DFT results

With LDA, we obtain for CdZnSe2 [P-4m2] a calculated E$_g$ of 0.52 eV. In experiments on CdZnSe2 (alloy, F-43m), the band gap is 2.1 eV (experimental value quoted from Adachi's 2009 compilation).
With GW (G0W0@PBE), we obtain for TiSiC$_2$ [P$\bar{4}$m2] a calculated E$_g$ of 0.86 eV.
With PBEsol, we obtain for Ti$_2$AlC MAX phase [P6$_3$/mmc] ((0001) plane strained biaxially by +2%, remaining dimensions unchanged) an average DOS within approximately ±0.2 eV of the Fermi level of 0.331 states/eV per atom, a strain energy of 12.55 meV atom⁻¹ and a mean in-plane stress σ$_∥$ (positive = tensile) of 7.077 GPa.
With PBEsol on HSE06 bands + SOC, we obtain for ordered Sc$_{0.5}$In$_{0.5}$N [R$\bar{3}$m] (remark: doubtful) a directionally averaged electron mobility at 300 K of 110.6 cm²/Vs, a mobility of electrons within the basal plane at T = 300 K of 107.1 cm²/Vs, an electron mobility μ$_e$ in the c direction at 300 K of 117.6 cm²/Vs, a hole mobility μ$_h$ at 300 K (averaged over directions) of 149.6 cm²/Vs, a μ$_h$ in the basal plane at 300 K of 186.0 cm²/Vs and an out-of-plane (c-axis) hole mobility at 300 K of 76.81 cm²/Vs.
With WC, we obtain for ordered Si$_{0.5}$Ge$_{0.25}$Sn$_{0.25}$ [P$\bar{4}$m2] (under biaxial strain of +1% in the (001) plane) a mean atomic volume of 24.8 A^3/atom.
Calculations on ordered In$_{0.5}$Ga$_{0.5}$N [P$\bar{4}$m2] (under biaxial strain of -1% in the (110) plane) with PBEsol yield a unit-cell edge length a of 3.342 Å, a lattice parameter c of 4.738 Å, a crystallographic density D$_x$ of 6.670 g/cm³, a mean NN distance of 2.010 Å, a shortest center-to-vertex distance in the Ga coordination polyhedron of 1.969 Å and a d$_{max}$ from Ga to its first coordination shell of 1.969 Å.
With TASK, we obtain for Li$_3$As [P6$_3$/mmc] a calculated E$_g$ of 1.73 eV.
Calculations on AuAg$_2$In [P$\bar{6}$m2] with PBEsol yield a min. optical phonon freq. at Γ (imag. as negative) of 50.00 cm⁻¹, a phonon-limited basal-plane resistivity at 300 K of 6.843 μΩ cm, a phonon-limited resistivity along the c axis at 300 K of 6.420 μΩ cm, a total EPC strength λ of 0.279 and a mean free path l$_e$ of conduction electrons at 300 K of 18.14 nm.